First-principles data

| crystal | symmetry | case | functional | remark | result | expt. |
|---|---|---|---|---|---|---|
| spinel Zr3N4 | - | - | optB86b-vdW | - | average volume per atom 13.6 A^3/atom | Zr3N4 (I-43d): volume 10.94 Å³/atom (diffraction) |
| Pb4CdSe2Te3 | R3m, no. 160 | - | PET-OMat-S (machine-learned potential) | - | minimum optical phonon frequency ω_min at the Γ point (imaginary modes negative) 25.84 cm⁻¹ | - |
| Hf2TiCoV4Ge4 | Amm2, no. 38 | at 10 GPa | SG4 | - | electronic DOS in a window of about ±0.4 eV centered on the Fermi energy 0.718 states/eV per atom | - |
| Sn3Si7 (tin silicide) | I-4m2, no. 119 | -1.5% uniaxial strain along [110] | r²SCAN | without LO-TO splitting | highest-frequency Γ mode without LO–TO splitting 470 cm⁻¹ | - |
| Ba2Al7Ge (barium aluminum germanide) | P-4m2, no. 115 | - | r²SCAN | - | basal-plane ρe-ph at 300 K 16.98 micro-ohm cm; c-axis ρe-ph at 300 K 185.1 micro-ohm cm; λep 0.373; electron MFP at 300 K 9.825 nm | - |
| Al2SnO5 (aluminum tin oxide) | Cmcm, no. 63 | - | PBEsol | - | average volume per atom 11.0 A^3/atom | - |
| Hf2Ru intermetallic | I4/mmm, no. 139 | on the lattice of Ti2Ru | PBEsol | - | electronic DOS in a window of about ±0.2 eV centered on the Fermi energy 0.711 states/eV per atom; ⟨vF⟩ 4.735 10⁵ m/s; Drude plasma energy ħω_p averaged over directions 6.200 eV; in-plane Drude plasma frequency 6.902 eV; ωp ∥ c 4.477 eV; bulk resistivity × MFP, directional mean 7.505 10⁻¹⁶ Ω m² | - |
| CdHg4Zn3Te8 (cadmium mercury zinc telluride) | R3m, no. 160 | - | r²SCAN+D3(BJ) | doubtful: the gap is so narrow that the bands may be inverted | directional harmonic mean hole mass ⟨1/mh*⟩⁻¹ 0.068 m0 | - |
| SrCuGe2Si | I4mm, no. 107 | - | PBEsol | - | compression modulus 79 GPa | - |
| LiFeF4 | Cmmm | +1.6% uniaxial strain along [100], other dimensions held | PBEsol | - | highest zone-center phonon frequency of the computed cell 516.3 cm⁻¹; maximum local spin moment 3.925 μB; strain energy 1.349 meV/atom; stress along the uniaxial loading direction (positive for tension) 2.401 GPa | - |
| LaY3O | P4/mmm | - | BEEF-vdW | - | electronic DOS in a window of about ±0.4 eV centered on the Fermi energy 1.205 states/eV per atom; arithmetic mean of the Voigt and Reuss shear moduli 30.55 GPa; Young's modulus (Voigt–Reuss–Hill average) 77.96 GPa; highest zone-center phonon frequency of the computed cell 273.0 cm⁻¹; polycrystalline Poisson's ratio ν (Hill average) 0.276; polycrystalline longitudinal elastic wave velocity vl 4.260 km/s | - |
| YGaO3 (yttrium gallium oxide) | R32, no. 155 | - | HSE06+BSE | - | BSE refractive index at 589 nm 2.123 | - |